DFT results

Crystal & Symmetry & Functional & Remark & Net magnetic moment [μB per atom] & measured \\
\hline
europium hexaboride (EuB6) & Pm-3m & r²SCAN+D3 & - & 1.0 & saturation moment per atom 1 μB (cubic hexaboride) \\
L21 Co2FeGa & - & r²SCAN+rVV10 & - & 1.3 & saturation moment per atom 1.29 μB \\
URu2Si2 & I4/mmm & revTPSS & in its own antiferromagnetic order & 0.0 & - \\
C14 ScFe2 & P6_3/mmc & MS2 & - & 1.0 & net moment 0.773 μB/atom (at 4 K, from magnetisation isotherms, on a powder) \\
tungsten(IV) chloride (WCl4) & C2/m & rVV10 & - & 0.0 & - \\
B2 TiCo & Pm-3m & RPBE & - & 0.4 & - \\
yttrium hypocarbide electride & - & r²SCAN0 & - & 0.0 & - \\
gadolinium ferroborate (GdFe3(BO3)4) & R32 & optB86b-vdW & in its own antiferromagnetic order & 0.0 & - \\